Experiment gives CoO2 (Cm) a volume of 10.12 Å³/atom (diffraction). r²SCAN+U gives O3-cobalt dioxide a volume of 10 Å^3/atom.
r²SCAN+rVV10 predicts that ZnAc2Rb2Te5 (Cmcm, no. 63) has a formation enthalpy of -1.5 eV per atom.
r2SCAN gives Ti2SrSb2O (P4/mmm, no. 123) a formation enthalpy of -1.5 eV per atom.
Experiment gives NbNi3 (δ) a formation enthalpy of -130 kJ/mol. r2SCAN gives γ''-NbNi3 (I4/mmm) a formation enthalpy of -0.3 eV per atom.
r2SCAN predicts that B4O5F2 (Pnma, no. 62) has a formation enthalpy of -2.7 eV per atom.
r2SCAN gives Ir2ZnTe4 (Fd-3m, no. 227) a formation enthalpy of -0.4 eV per atom.
r2SCAN predicts that V2SbI (P-6m2, no. 187) has a calculated minimum direct band gap of 1.21 eV.
r2SCAN gives TaGaSrBaO6 (F-43m, no. 216) an E_hull (compound itself excluded from the hull) of 8 meV/atom.
r²SCAN+rVV10 gives calcium chloride iodide (CaICl) (P-3m1, no. 164) a formation enthalpy of -2.3 eV per atom.
r2SCAN gives VTiB4 (Pmmm, no. 47) (no spin) a crystallographic density Dx of 4.84 g/cm3, a cohesive energy Ec of 6.62 eV per atom and an electronic density of states at the Fermi level N(EF) of 0.34 per eV per atom.
r²SCAN+U predicts that WMnMg2O6 (R3, no. 146) has a volume of 11 Å^3/atom.
r2SCAN gives Zn2Ni3MnO8 (R-3m) a site magnetic moment (max.) of 2.54 μB, a magnetization of 0.59 T, a Fermi-level spin polarization magnitude of 100 % and a FM stabilisation energy against the most favourable competing order of 10 meV per magnetic atom.